Simulation summary

| Crystal | Space group | Case | Method | Remark | Result | experimental value |
|---|---|---|---|---|---|---|
| CsGeO | I4/mmm | - | r²SCAN | - | density ρ 3.897 g/cc; mean nearest-neighbour distance 2.197 Å; lattice constant a 4.382 Å; lattice parameter c 19.66 Å; average nearest-neighbor distance at the 5-coordinate Cs site 3.114 Å | - |
| Co4NiPt4Cu | Cm | at 6 GPa | GGA-PBEsol | - | volume 12 Å3/atom | - |
| Ni5Co2Sn | I4/mmm | at 10 GPa | SCAN+rVV10 | - | mean density of states in a window of roughly ±0.2 eV centred on E_F 0.738 states/eV per atom; electron spin polarization in an energy window around E_F -51.32 %; maximum spin magnetic moment on a single atom 1.946 Bohr magnetons | - |
| Pt4Cu3Ag2 | Imm2 | - | WC | - | mean density of states in a window of roughly ±0.2 eV centred on E_F 0.746 states/eV per atom | - |
| KPb2F5 | I4/mmm | - | LDA | doubtful: it includes the strain energy of another functional's geometry | heat of formation -2.6 eV/atom | - |
| VRh6In | P4/mmm | - | GGA-PBEsol | - | heat of formation -0.3 eV/atom | - |
| HfZr5C6 | C2/m | +1.5% biaxial strain in the (100) plane | r²SCAN | - | volume 13 Å3/atom | - |
| Mn4FePt3 | Pmmm | - | BEEF-vdW | - | mean density of states in a window of roughly ±0.2 eV centred on E_F 0.747 states/eV per atom; electron spin polarization in an energy window around E_F 50.75 %; maximum spin magnetic moment on a single atom 3.685 Bohr magnetons | - |
| B6As5Sb | Cm | - | GLLB-SC | - | harmonic mean of the directional hole effective masses 0.242 m0 | - |
| CS2 | P42/mnm | - | TASK | doubtful | electron effective mass m* 1.92 m0 | - |
| beta-tridymite SiO2 | P63/mmc | +1.2% shear strain between [1-100] and [0001] | LMBJ | doubtful | harmonic mean of the directional hole effective masses 1.919 m0 | - |
| Mg3TaO4 | Cmmm | - | r²SCAN | - | lattice constant a 6.226 Å; b 8.736 Å; lattice parameter c 2.885 Å; density ρ 6.728 g/cc; mean nearest-neighbour distance 2.095 Å | - |
| hexagonal ZrO | P-62m | +1.5% biaxial strain in the (0001) plane | MGGAC | - | mean density of states in a window of roughly ±0.2 eV centred on E_F 0.033 states/eV per atom | - |
| Ge2PbCl7F | Cm | - | r2SCAN+rVV10 | - | harmonic mean of the directional hole effective masses 1.784 m0 | - |
| Cr3Rh4 | I4/mmm | - | r²SCAN | - | lattice constant a 2.639 Å; lattice parameter c 25.76 Å; density ρ 10.51 g/cc; mean nearest-neighbour distance 2.541 Å; minimum first-shell distance around Rh 2.537 Å; d_max from Rh to its first coordination shell 2.796 Å | - |
| Ca4Pd3Zn | Pmm2 | - | r²SCAN | - | heat of formation -0.6 eV/atom | - |
| Ti3MnPd4 | P4/mmm | - | LDA | - | mean density of states in a window of roughly ±0.2 eV centred on E_F 0.628 states/eV per atom | - |
| ZrTiPd2 | P4/mmm | -1.5% biaxial strain in the (001) plane | GGA-PBEsol | - | volume 16 Å3/atom | - |
| C8H5FN4 | P-1 | at 3 GPa | HSE06+D3(BJ) | - | calculated band gap 3.4 eV | - |
| C2H6Cl5SeTa | Cmc21 | - | revM11 | - | calculated lowest direct band-gap energy E_dir 8.623 eV | - |
| In2PbCl2Br2 | C2/m | - | optB88-vdW | - | harmonic mean of the directional hole effective masses 0.686 m0 | - |
| SrPtCuGa2 | P4/nmm | - | PET-MAD-S 1.6 (machine-learned potential) | - | bulk modulus B 84 GPa | - |
| Ru2MoAl7Co | Cm | - | HSE | - | magnetization M 0.2 μB per atom | - |
| BaAgAlF6 | P312 | at 3 GPa | LDA | - | electron effective mass m* 0.59 m0 | - |
| DyTi2InGa3 | Fmm2 | +5.4% shear strain between [001] and [010] | GGA-PBEsol | - | mean nearest-neighbour distance 2.700 Å; minimum first-shell distance around Ti 2.692 Å; d_max from Ti to its first coordination shell 2.890 Å | - |
| UCu2P2O10 | C2/m | - | GGA-PBEsol | - | minimum first-shell distance around O 1.520 Å; d_max from O to its first coordination shell 1.812 Å | - |
| Li5PS4Cl2 | Amm2 | -3% uniaxial strain along [010] | LDA | - | electron effective mass m* 1.21 m0 | - |
| AsOF | Cc | +1% biaxial strain in the (100) plane | HSE06+D3 | - | d_max from F to its first coordination shell 1.779 Å | - |
| Lu2O3 | R-3c | - | HSE | - | electron effective mass m* 0.39 m0 | - |
| MgCdHfO4 | Imma | - | r²SCAN | - | harmonic mean of the directional hole effective masses 1.028 m0 | - |
| Ti4Co2AgIn4 | P2/m | - | GGA-PBEsol | - | heat of formation -0.3 eV/atom | - |
| α-GeSe | Pnma | -0.75% uniaxial strain along [010] | rev-vdW-DF2 | - | calculated band gap 0.6 eV | unstrained GeSe (Pnma): band gap = 1.0 eV (single crystal, optical absorption) |